Calculated properties

Compound; Symmetry; System; observed; Method; Mean atomic volume [Å3/atom]
CdHgZn2S4; P1; -; -; PBEsol; 22.0
dreyerite (BiVO₄); -; +0.75% uniaxial strain parallel to [001]; unstrained BiVO4 (I41/amd): volume 14.63 Å³/atom (diffraction); LDA; 14.0
SrW₂O₆; #12; -; -; PBEsol; 13.9
K₄Cd₄As₂BiSb; #107; biaxial ε∥ = -2.4%, (110) plane; -; HSE06; 29.4
MoCu₈; #139; -; -; PET-OMat-S (machine-learned potential); 12.4
BaHOBr; #186; -; -; r²SCAN; 23.7
TlBi; #87; -; -; r²SCAN; 32.8
Ta₂Co; #140; biaxial ε∥ = -2%, (110) plane; unstrained Ta2Co (I4/mcm): volume 15.49 Å³/atom (diffraction); PET-MAD-S 1.6 (machine-learned potential); 15.0
La₃Ni₂S₆; #139; biaxial ε∥ = -2.4%, (001) plane; -; r²SCAN; 21.2
Li₂Se₂BiPS₂; #6; -; -; PET-MAD-S 1.6 (machine-learned potential); 22.6
FeSbSe; #14; biaxial ε∥ = -1.2%, (001) plane; -; HSE06; 17.3
Ga₂GeO₅; #58; at p = 10 GPa; -; GFN1-xTB (tight binding); 11.8